Computed values

In the lab, unstrained Ga2PAs (alloy, F-43m) shows a band gap of 2.0 eV (300 K). With HSE06@PBE, we obtain for CuAu-ordered Ga2PAs (+1% biaxial strain in the (100) plane) a computed band gap of 1.38 eV. Calculations on Na5FBr4 (space group I4/mmm) with SevenNet-0 (machine-learned potential) yield a shear modulus (Hill average) of 9.71 GPa, a Young's modulus (Hill average) of 25.58 GPa, an elastic constant C11 of 31.62 GPa, an elastic constant C12 of 21.37 GPa, an elastic constant C13 of 13.56 GPa and an elastic constant C33 of 49.82 GPa. With PET-OMAD-S (machine-learned potential), we obtain for V3Al (space group Pm-3n) a volume of 13.4 Å³ per atom. With HSE06@PBE, we obtain for a sheet of SnS2 an electron affinity of 5.02 eV. With r2SCAN+D3(BJ), we obtain for NbReS2Se2 (space group P-6m2) (-1% uniaxial strain along [1-100]) a density of states within about 0.2 eV of the Fermi level of 0.668 states/eV per atom, an energy relative to the unstrained cell of 0.420 meV/atom and a uniaxial stress, positive in tension of -0.863 GPa. With MACE-MPA-0 (machine-learned potential), we obtain for LiHNb2O6 (space group R3) a formation energy of -2.26 eV per atom. With SevenNet-0 (machine-learned potential), we obtain for Na2Li2OI2 (space group I4/mmm) a volume of 22.8 Å³ per atom. With r2SCAN, we obtain for Ba3Si6N2O12 (space group P-3) (+2% uniaxial strain along [1-100]) an energy relative to the unstrained cell of 2.187 meV/atom and a uniaxial stress, positive in tension of 2.725 GPa. With PBEsol, we obtain for NaYOS (space group Pmm2) (remark: without LO-TO splitting) a highest zone-center phonon of 437 cm⁻¹. As measured, unstrained PbF2 (Fm-3m) has a highest zone-centre phonon of 257 cm⁻¹ (300 K, Raman scattering). With PBEsol, we obtain for alpha-PbF2 (space group Pnma) (+1% biaxial strain in the (010) plane) (remark: without LO-TO splitting) a highest zone-center phonon of 348 cm⁻¹. Calculations on CdSn2GeO4 (space group Cm) (at 4.5 GPa) with rSCAN yield a computed smallest direct gap of 0.969 eV. With r2SCAN+rVV10, we obtain for InAlAs2 (space group P4/mmm) a formation energy of -0.15 eV per atom. In experiments on ScN (Fm-3m), the bulk modulus is 221 GPa (powder, synchrotron XRD in a diamond anvil cell to 53.9 GPa). Calculations on ScN (space group Fm-3m) (on the lattice of InN) with r2SCAN yield a bulk modulus of 137 GPa. With PBE, we obtain for hexagonal WC (space group P-6m2) a lowest optical phonon at the zone centre (negative if imaginary) of 573.8 cm⁻¹. Calculations on MnCoPd3Ni3 (space group P-4m2) (+0.5% biaxial strain in the (001) plane) with PET-OMat-S (machine-learned potential) yield a volume of 13.0 Å³ per atom. In experiments on BN (hexagonal, P63/mmc), the band gap is 6.4 eV (approximate). With PBE, we obtain for BN (space group Fmm2) a computed band gap of 3.43 eV.